Calculated properties

r2SCAN+rVV10 predicts that polar orthorhombic (Pca21) ZrO2 with Ga on 3.12% of the cation sites and F on 1.56% of the anion sites (cell and ions relaxed to zero stress, single Zr31GaO63F SQS cell) (remark: not checked against measurements) has a unit-cell dimension a of 5.274 angstrom, a b of 5.056 angstrom and a unit-cell parameter c of 5.079 angstrom. DFT-PBEsol predicts that GaN in the flat-layer P6_3/mmc-type hexagonal structure (planarity imposed), cation sites 18.8% occupied by Ge and 6.25% vacant for charge neutrality (cell and ions relaxed to zero stress, single Ga36Ge9N48 SQS cell) (remark: not checked against measurements) has a unit-cell dimension a of 3.293 angstrom and a unit-cell parameter c of 4.686 angstrom. r2SCAN+rVV10 predicts that CaTiO3 perovskite (1 Mg_Ti + 1 O vacancy per 8 f.u.) (lowest-energy config. found, stress = 0, SG P1, pseudocubic a ≤ b ≤ c) (remark: not checked against measurements) has a length of lattice vector a of 3.810 angstrom, a lattice constant b of 3.820 angstrom, a c-axis length of 3.821 angstrom, a volume per f.u. of 55.61 Å3, a mean interoctahedral B–X–B bond angle of 154.1 deg and a maximum deviation of the cell angles from 90° of 0.9 deg. DFT-HSE06 predicts that o-ZrO2:Si (Pca2₁, 6.25% of cations) with the dopants filling successive neighbouring cation planes stacked along [010] (Zr30Si2O64 periodic cell, no epitaxial constraint, relaxed lattice) (remark: not checked against measurements) has a unit-cell dimension a of 5.287 angstrom, a b of 5.031 angstrom and a unit-cell parameter c of 5.076 angstrom. DFT-PBEsol predicts that wurtzite ZnO with uncompensated vacancies on 6.25% of the O sites (stress-free, Zn48O45 cell) (remark: not checked against measurements) has a unit-cell dimension a of 3.197 angstrom and a unit-cell parameter c of 5.153 angstrom. DFT-r2SCAN gives a random zinc-blende Zn0.75Cd0.25Se alloy an a-axis length of 5.782 angstrom, an average cadmium-selenium bond length of 2.630 angstrom and an average selenium-zinc bond length of 2.465 angstrom. DFT (LDA) gives an anatase cell of 16 TiO2 units with 1 of its titanium atoms replaced by germanium (P-4m2 symmetry, no external stress, undistorted anatase cell axes, a ≤ b) (remark: not checked against measurements) a length of lattice vector a of 3.733 angstrom, a lattice constant b of 3.733 angstrom, a c-axis length of 9.479 angstrom and a volume per f.u. of 33.03 Å3. DFT-r2SCAN predicts that layered hexagonal phase of AlN with a lutetium cation fraction of 16.7%, constrained to stay flat (+1% biaxial strain relative to the wurtzite phase's (0001) plane, one Al40Lu8N48 SQS cell) (remark: not checked against measurements) has a unit-cell dimension a of 3.243 angstrom and a unit-cell parameter c of 4.525 angstrom. DFT-PBEsol predicts that an anatase TiO2 supercell of 16 formula units with 1 Ti replaced by Be and 1 O vacancy (most favorable arrangement found, P1 symmetry, no external stress, a ≤ b in the ideal anatase frame) (remark: not checked against measurements) has a length of lattice vector a of 3.763 angstrom, a lattice constant b of 3.779 angstrom, a c-axis length of 9.602 angstrom, a volume per f.u. of 34.13 Å3 and a maximum deviation of the cell angles from 90° of 0.7 deg. DFT-PBEsol predicts that wurtzite GaN co-doped with Ca (33.3% of cation sites) and Ta (16.7% of cation sites) (cell and ions relaxed to zero stress, single Ga24Ca16Ta8N48 SQS cell) (remark: not checked against measurements) has a unit-cell dimension a of 3.461 angstrom and a unit-cell parameter c of 5.329 angstrom. DFT-PBEsol gives the polar Pca2₁ phase of HfO2 with 6.25 cat.% Sc and 6.25 cat.% Ta (cell and ions relaxed to zero stress, single Hf28Sc2Ta2O64 SQS cell) (remark: not checked against measurements) a unit-cell dimension a of 5.220 angstrom, a b of 5.005 angstrom and a unit-cell parameter c of 5.033 angstrom. DFT-PBEsol gives polar orthorhombic (Pca21) HfO2 with Y on 6.25% of the cation sites and Nb on 6.25% of the cation sites ((001) film at -2% biaxial strain, one quasi-random Hf28Y2Nb2O64 cell) (remark: not checked against measurements) a unit-cell dimension a of 5.131 angstrom, a b of 4.929 angstrom and a unit-cell parameter c of 5.124 angstrom. r2SCAN+rVV10 predicts that rock salt-type Al0.67Sc0.33N:Gd (8.33% of cations) (cell and ions relaxed to zero stress, single Al28Sc16Gd4N48 SQS cell) (remark: not checked against measurements) has a unit-cell dimension a of 4.316 angstrom. When SrSnP (P4/nmm) is measured, a = 4.345, c = 8.942 Å (NbCrN type). DFT-r2SCAN gives SrSnP (space group P4/nmm) (remark: without dispersion, so weakly bound layers or chains may lie too far apart) a length of lattice vector a of 4.379 angstrom and a c-axis length of 8.980 angstrom. DFT-PBEsol predicts that Y-doped polar orthorhombic Hf0.5Zr0.5O2 (Pca2₁) with Y on 12.5% of cation sites and charge-compensating vacancies on 3.12% of O sites (cell and ions relaxed to zero stress, single Hf14Zr14Y4O62 SQS cell) has a unit-cell dimension a of 5.245 angstrom, a b of 5.073 angstrom and a unit-cell parameter c of 5.118 angstrom. Experimentally, TiGa3 (I4/mmm) has a = 3.789, c = 8.734 Å (D022). DFT-PBEsol predicts that D022-TiGa3 has a length of lattice vector a of 3.747 angstrom and a c-axis length of 8.676 angstrom. DFT-PBEsol predicts that perovskite-phase BaZrO3 ((001)-oriented film under -3% biaxial strain, space group I4/mcm, pseudocubic setting with a ≤ b) (remark: not checked against measurements) has a length of lattice vector a of 4.053 angstrom, a lattice constant b of 4.053 angstrom, a c-axis length of 4.271 angstrom, a volume per f.u. of 70.14 Å3 and a mean interoctahedral B–X–B bond angle of 167.3 deg. In experiments on Ba3CrN3 (P63/m), a = 8.201, c = 5.497 Å (single crystal, single-crystal X-ray diffraction). DFT-r2SCAN predicts that Ba3CrN3 (space group P6_3/m, #176) (remark: the structure isn't fully relaxed) has a length of lattice vector a of 8.344 angstrom and a c-axis length of 5.442 angstrom. DFT-PBEsol gives RP Ba2TiO4 (stress-free, space group Cmcm, the ideal Ruddlesden-Popper cell's axes a ≤ b) (remark: functionals give different space groups) a length of lattice vector a of 3.986 angstrom, a lattice constant b of 3.986 angstrom, a c-axis length of 13.200 angstrom and a volume per f.u. of 104.85 Å3. DFT-r2SCAN gives rock salt-type ZnO:Mg (75% of cations) (cell and ions relaxed to zero stress, single Mg36Zn12O48 SQS cell) (remark: not checked against measurements) a unit-cell dimension a of 4.221 angstrom. DFT-PBEsol predicts that polar orthorhombic (Pca21) ZrO2 with Pb on 9.38% of the cation sites and compensating vacancies on 4.69% of the O sites (stress-free, one quasi-random Zr29Pb3O61 cell) (remark: not checked against measurements) has a unit-cell dimension a of 5.304 angstrom, a b of 5.047 angstrom and a unit-cell parameter c of 5.138 angstrom. r2SCAN+rVV10 predicts that wurtzite AlN co-doped with Zn (16.7% of cation sites) and Zr (16.7% of cation sites) ((0001) film, -1% biaxial strain, one Al32Zn8Zr8N48 SQS) (remark: not checked against measurements) has a unit-cell dimension a of 3.188 angstrom and a unit-cell parameter c of 5.106 angstrom. In experiments on Zn (P63/mmc), a = 2.665, c = 4.947 Å (hcp, 298 K). DFT-r2SCAN gives hexagonal close-packed zinc metal a length of lattice vector a of 2.608 angstrom and a c-axis length of 4.907 angstrom. DFT (LDA) predicts that wurtzite GaN alloyed with Sc at 41.7% of the cation sites (cell and ions relaxed to zero stress, single Ga28Sc20N48 SQS cell) has a unit-cell dimension a of 3.303 angstrom and a unit-cell parameter c of 5.125 angstrom. DFT (LDA) predicts that polar orthorhombic (Pca21) Hf0.5Zr0.5O2 with Gd on 12.5% of the cation sites, Si on 6.25% of the cation sites and compensating vacancies on 3.12% of the O sites (stress-free, one quasi-random Hf13Zr13Gd4Si2O62 cell) (remark: not checked against measurements; a more distorted form of the stress-free polar phase is lower) has a unit-cell dimension a of 5.189 angstrom, a b of 5.041 angstrom and a unit-cell parameter c of 5.063 angstrom. As measured, La3Pd4Ge4 (Immm) has a = 4.22, b = 4.385, c = 25.003 Å (on the paper's own axes). DFT-r2SCAN predicts that La3Pd4Ge4 (space group Immm, #71) (c > b > a) has a length of lattice vector a of 4.257 angstrom, a lattice constant b of 4.394 angstrom and a c-axis length of 25.160 angstrom. DFT-PBEsol gives rocksalt-structured AlN with 4.17% of its cation sites taken by Mg and 4.17% by Si (cell and ions relaxed to zero stress, single Al44Mg2Si2N48 SQS cell) (remark: not checked against measurements) a unit-cell dimension a of 4.049 angstrom. r2SCAN+rVV10 predicts that wurtzite ZnO alloyed with Ca at 25% of the cation sites (cell and ions relaxed to zero stress, single Zn36Ca12O48 SQS cell) (remark: not checked against measurements) has a unit-cell dimension a of 3.370 angstrom and a unit-cell parameter c of 5.200 angstrom. DFT-r2SCAN predicts that zb-Ga0.75Sc0.25N:La with La on 8.33% of cation sites (cell and ions relaxed to zero stress, single Ga32Sc12La4N48 SQS cell) (remark: not checked against measurements) has a unit-cell dimension a of 4.679 angstrom. DFT (LDA) gives wurtzite AlN with Hf on 6.25% of the cation sites and compensating vacancies on 2.08% of the cation sites ((0001) film at +1% biaxial strain, one quasi-random Al44Hf3N48 cell) (remark: not checked against measurements) a unit-cell dimension a of 3.154 angstrom and a unit-cell parameter c of 4.923 angstrom. DFT-r2SCAN gives ZB GaN containing 8.33% strontium and 8.33% tin (cation basis) (cell and ions relaxed to zero stress, single Ga40Sr4Sn4N48 SQS cell) (remark: not checked against measurements) a unit-cell dimension a of 4.619 angstrom. r2SCAN+rVV10 gives rutile TiO2 with 1 Ti replaced by Mg and 1 oxygen vacancy in a supercell of 8 formula units (lowest-energy arrangement identified, zero stress, space group Cm (No. 8), axes of the ideal rutile cell with a ≤ b) (remark: not checked against measurements) a length of lattice vector a of 4.599 angstrom, a lattice constant b of 4.599 angstrom, a c-axis length of 2.982 angstrom, a volume per f.u. of 31.53 Å3 and a maximum deviation of the cell angles from 90° of 1.5 deg.